DFT results

[HSE06] Ti5Ni4P4 in P-1, neutral Ti-site vacancy (4-fold site), calculated in a cell of 26 atoms: electronic density of states near the Fermi level (within about 0.4 eV) = 0.519 states/eV per atom
[PBEsol] MgScS2 in R-3m, (11-20) surface, 10.8 Å slab: E_vac − EF = 3.26 eV
[PBEsol] Cs2InBiI6 in R-3: E_form = -1.10 eV per atom
[PBEsol] La2ScPt4Ga3 in P-4m2, neutral antisite Pt on the Ga sublattice (8-fold site), 30-site supercell, all Δμ = 0 relative to the elemental phases: defect formation enthalpy ΔHf = 0.04 eV
[HSE06] rock-salt ScN in Fm-3m, Ru at the Sc position, 1 out of 16: theoretical widest band gap in the vicinity of the Fermi level = 0.853 eV, theoretical HOMO-LUMO energy gap ΔEHL = 0.000 eV, total spin moment ms of the cell = 1 Bohr magnetons, maximum local spin moment = 0.775 Bohr magnetons; vs experiment: undoped ScN (rock salt, Fm-3m): band gap 1.2 eV (ARPES)
[PBEsol] V5Cr4Ni in P4/mmm, (110) surface, 6.1 Å film: specific surface energy = 3.12 J m⁻²
[r²SCAN] Hf4AlC3 in P63/mmc, N at the C position (site 1 of 2), 4.17% N doping: lattice parameter along the a axis = 3.284 angstrom, c lattice constant = 24.88 angstrom, average distance from the impurity site to the 6 nearest atoms = 2.297 angstrom, lattice volume change on a per-atom basis = -0.318 %
[HSE06] InP in P42/mnm, (001) surface, 10.4 Å slab: specific surface energy = 0.66 J m⁻²; vs experiment: InP (F-43m): surface energy 0.86 J/m² (single crystal, (110) face, indentation bend fracture)
[PBEsol] LiTaO3 in Cmcm, (010) surface, 3.8 Å film: E_vac − EF = 5.57 eV
[PET-MAD-S 1.6 (machine-learned potential)] rock-salt GaTe, Si at the Ga position, 1 out of 27: energy of substitution = 0.93 eV
[r2SCAN+rVV10] Ba4B2N4O in Cmce, Ge at the B position, 1 out of 8 (remark: doubtful: it includes the strain energy of another functional's geometry): energy of substitution = 4.28 eV
[HISS] YbFe2Ge2 in I4/mmm, (100) surface, 5.8 Å film (remark: doubtful: it includes the strain energy of another functional's geometry): specific surface energy = 1.13 J m⁻²
[HSE06] Sc2Ru3Ni in R-3m, neutral O interstitial, 24-atom cell, from the pure elements (remark: doubtful: it includes the strain energy of another functional's geometry): defect formation enthalpy ΔHf = -1.37 eV
[LDA] Mg2La2Sb2N in I4/mmm, (100) surface, 9.1 Å slab: E_vac − EF = 3.50 eV
[HSE06] Nb2TiVO8 in Cmmm, (100) surface, 9.9 Å slab: theoretical band-gap energy = 0.00 eV
[r2SCAN-L] IrCu3 in P63/mmc, neutral Ir vacancy, 24-atom cell, Cu-rich (remark: doubtful: it includes the strain energy of another functional's geometry): defect formation enthalpy ΔHf = 0.68 eV
[r2SCAN+rVV10] Ca2Pd3 in Cmce, (110) surface, 7.0 Å film: specific surface energy = 1.38 J m⁻²
[r2SCAN+D3(BJ)] Sn3S5Se in P31m, two-dimensional (2D) nanosheet, number of layers: 1 (remark: doubtful): IP = 6.87 eV
[r²SCAN] YO2 in C2/m, (010) surface, 5.6 Å slab: specific surface energy = 1.53 J m⁻²
[PET-OMAD-S (machine-learned potential)] In4Ga2AlP7 in R3m, Mg at the In position (site 3 of 4), 1 out of 12: energy of substitution = 0.01 eV
[HISS] Sr2Sc2Bi2S in I4/mmm, (100) surface, 9.7 Å slab: E_vac − EF = 2.88 eV
[PBEsol] Na2TaBiO6 in R3: E_form = -1.91 eV per atom
[MACE-MPA-0 (machine-learned potential)] TiRh3 in P63/mmc, Fe substituting for Rh, 1 in 18: energy of substitution = 0.62 eV
[r²SCAN] Ag2PbBr4 in C2/m, (110) surface, 4.2 Å film: specific surface energy = 0.24 J m⁻²
[r²SCAN] Si5C in P-3m1, neutral Si-site vacancy (site 2 of 5), supercell size: 36 atoms, chemical potential limit: Si-rich: defect formation enthalpy ΔHf = 2.43 eV
[r²SCAN] Y2Pd6B in R-3m, (0001) surface, 4.6 Å film: specific surface energy = 1.31 J m⁻²
[LAK] HfS3 in P21/m, Bi at the Hf position, 1 out of 8: total spin moment ms of the cell = 1 Bohr magnetons, maximum local spin moment = 0.128 Bohr magnetons
[HSEsol] ZrS3 in P21/m, Co at the S position (site 1 of 3), 1 out of 24 (remark: doubtful): theoretical widest band gap in the vicinity of the Fermi level = 0.581 eV; vs experiment: undoped ZrS3 (P21/m): band gap 1.91 eV
[PET-OMAD-S (machine-learned potential)] Y3IrPd2Al3 in P-62m, (10-10) surface, 6.0 Å slab: specific surface energy = 1.33 J m⁻²
[MS-B86bl] YbAl3 in Pm-3m, (111) surface, 9.7 Å slab: electronic density of states near the Fermi level (within about 0.2 eV) = 0.644 states/eV per atom
[PET-OMat-S (machine-learned potential)] RhCu5 in P4/mmm, (110) surface, 3.7 Å slab: specific surface energy = 1.73 J m⁻²
[HSE06] Sc3SnN2 in P63/mmc, neutral Sn interstitial, 36-atom cell: electronic density of states near the Fermi level (within about 0.4 eV) = 0.221 states/eV per atom